DFT results

At the PET-OMat-S (machine-learned potential) level, MnFeSi₂ (space group Fm-3m, cubic) shows a volume of 10.7 Å³ per atom.
According to HSE06 hybrid DFT, Sc₂OsAu (space group P4/mmm, tetragonal) has a volume of 17.9 Å³ per atom.
At the DFT-LDA level, TiRh₂Al₅ (space group P2/m, monoclinic) shows a volume of 14.2 Å³ per atom.
According to r2SCAN+D3(BJ), HfSn₂Se₃S₃ (space group R3, rhombohedral) has a volume of 24.7 Å³ per atom.
According to PBE+U, LiNi₂Ga₃O₈ (space group Cm, monoclinic) has a volume of 10.4 Å³ per atom.
According to DFT (PBEsol), Sc₂FeIn₄Sn₂ (space group I4/mmm, tetragonal) has a volume of 21.8 Å³ per atom.
According to DFT (PBEsol), MgPd₄Pt₄ (space group I4/mmm, tetragonal) has a volume of 14.8 Å³ per atom.
According to r2SCAN+D3(BJ), NaNbS2 (space group P-6m2) (-3% biaxial strain in the (0001) plane) has a volume of 16.8 Å³ per atom. As measured, unstrained NaNbS2 (P63/mmc) has a volume of 17.81 Å³/atom (diffraction).
According to HSE06 hybrid DFT, K2CuCl3 (space group I4/mmm) has a volume of 27.7 Å³ per atom.
At the r2SCAN+D3(BJ) level, Ta₅S₈ (space group C2/m, monoclinic) (pressurized to 1.5 GPa) shows a volume of 17.5 Å³ per atom.
At the MACE-MPA-0 (machine-learned potential) level, Ag₄CoAl₅ (space group P4/mmm, tetragonal) shows a volume of 15.5 Å³ per atom.
According to BEEF-vdW, CrSi (space group P213) (-4.5% uniaxial strain along [110]) has a volume of 11.8 Å³ per atom. As measured, unstrained CrSi (P213) has a volume of 12.33 Å³/atom (diffraction).